Calculated properties

Crystal	Space group	Case	Theory	Volume [Å³ per atom]	measured
Mo2TiCN2	P-6m2, hexagonal	-	SevenNet-0 (machine-learned potential)	10.3	-
La4AsP3	Pm-3m, cubic	-	DFT-LDA	26.6	-
In2PAs	R-3m	-	DFT (PBE)	22.9	-
InGa2N3	P3m1	-	PET-OMAD-S (machine-learned potential)	12.7	-
WNb	Pm-3m, cubic	1/1 superlattice	DFT-LDA	16.3	-
B3 aluminum phosphide	-	-	GFN1-xTB (tight binding)	21.5	-
lanthanum hexaboride	Pm-3m, cubic	10 GPa	r2SCAN meta-GGA	9.7	LaB6 (Pm-3m) at ambient pressure: volume 10.26 Å³/atom (diffraction)
TlY	R-3m, rhombohedral	-	DFT (PBEsol)	26.0	TlY (Pm-3m): volume 26.39 Å³/atom (diffraction)
Al2CuNi	P4/mmm, tetragonal	-	DFT-LDA	11.9	-
fcc copper	-	-	r2SCAN meta-GGA	11.5	volume 11.49 Å³/atom (180 K, diffraction)
rhombohedral aluminum carbide	-	20 GPa	DFT (PBEsol)	10.4	Al4C3 (R-3m) at ambient pressure: volume 11.42 Å³/atom (diffraction)
CdAu3	Pm-3m	-	DFT-LDA	17.1	CdAu3 (P4/mmm): volume 17.46 Å³/atom (diffraction)
ScBaGeH	P-6m2, hexagonal	-	DFT (PBEsol)	21.9	-
potassium metaantimonate	R-3, rhombohedral	-	PET-OMAD-S (machine-learned potential)	15.5	volume 15.11 Å³/atom (diffraction)
zinc-blende gallium phosphide	F-43m, cubic	-	DFT-LDA	19.5	volume 20.24 Å³/atom (diffraction)
Al2Ti4CN	P-3m1, trigonal	-	SevenNet-0 (machine-learned potential)	13.6	-